DFT results

1. RhAl0.233Zn0.767 (Pm-3m, No. 221), random solid solution: r2SCAN volume 13.2 A^3/atom
2. Pd3Te2 (R32, No. 155): r2SCAN volume 21.5 A^3/atom
3. CdGe0.125Si0.875P2 (I-42d, No. 122), random solid solution: r2SCAN volume 21.4 A^3/atom
4. Ni0.75Zn0.25TiO3 (R-3), random alloy: r2SCAN+U volume 10.2 A^3/atom
5. Pt2TeSe3 (C2/m, No. 12): r2SCAN+rVV10 volume 24.2 A^3/atom
6. CaCu3Mn3TiO12 (Im-3, No. 204), random solid solution: r2SCAN+U volume 9.5 A^3/atom
7. CsCl-type RuTi: r2SCAN volume 14.4 A^3/atom [experimental value: volume = 14.47 Å³/atom (diffraction)]
8. rock-salt MgS (Fm-3m): r2SCAN volume 17.6 A^3/atom [experimental value: volume = 17.61 Å³/atom (diffraction)]
9. MnNb3O6 (C2/m): r2SCAN volume 11.8 A^3/atom [experimental value: MnNb3O6 (Immm): volume = 11.77 Å³/atom (298 K, diffraction)]
10. tin monosulfide (P4/nmm, No. 129): r2SCAN+rVV10 volume 25.6 A^3/atom [experimental value: SnS (Pnma): volume = 24.54 Å³/atom (diffraction)]
11. Zr0.857Mo0.143S2 (P-3m1), random alloy: r2SCAN+rVV10 volume 22.3 A^3/atom
12. LaCu0.875Ga0.125O3 (R-3c, No. 167), random solid solution: r2SCAN volume 11.5 A^3/atom
13. Nb5Se2 (I4/mmm): r2SCAN+rVV10 volume 18.9 A^3/atom
14. BiSbTe3 (R3m): r2SCAN+rVV10 volume 34.0 A^3/atom
15. HgZnTe (62.9% Hg) (F-43m, No. 216), random solid solution: r2SCAN+rVV10 volume 32.1 A^3/atom
16. GaN0.979Sb0.021 (P63mc), random alloy: r2SCAN volume 11.6 A^3/atom
17. CuAl(S0.25Se0.75)2 (I-42d, No. 122), random solid solution: r2SCAN volume 20.8 A^3/atom
18. GaMg2AgS4 (I-42m, No. 121): r2SCAN volume 22.1 A^3/atom
19. Cd0.114Zn0.886Se (P63mc), random alloy: r2SCAN+rVV10 volume 23.1 A^3/atom
20. SnEuP (P4/nmm, No. 129): r2SCAN+rVV10 volume 26.0 A^3/atom [experimental value: volume = 26.73 Å³/atom (diffraction)]
21. Cd2AgAtO6 (R3, No. 146): r2SCAN volume 13.8 A^3/atom
22. Ir0.5Rh0.5Ge (Pnma, No. 62), random solid solution: r2SCAN volume 15.4 A^3/atom
23. Fe0.5In0.5PO4 (Cmcm, No. 63), random solid solution: r2SCAN+U volume 11.5 A^3/atom
24. PaH2Cl2 (R-3m, No. 166): r2SCAN+rVV10 volume 16.5 A^3/atom
25. orthorhombic copper germanate: r2SCAN+rVV10 volume 11.7 A^3/atom [experimental value: volume = 11.95 Å³/atom (diffraction)]
26. VZrF6 (Fm-3m, No. 225): r2SCAN+U volume 17.0 A^3/atom [experimental value: volume = 16.74 Å³/atom (diffraction)]
27. TaNb (50% Nb) (Im-3m, No. 229), random solid solution: r2SCAN volume 18.0 A^3/atom
28. V4CaO8 (Cm, No. 8): r2SCAN volume 10.7 A^3/atom
29. FeCu4La4BaO13 (P4/m, No. 83): r2SCAN volume 12.6 A^3/atom
30. Sr2Co0.25Ca0.75WO6 (P-1, No. 2), random solid solution: r2SCAN+U volume 13.5 A^3/atom
31. Mn0.75Co0.25B (Pnma, No. 62), random solid solution: r2SCAN volume 8.2 A^3/atom
32. CaNi2O5 (Pmmn, No. 59): r2SCAN volume 12.8 A^3/atom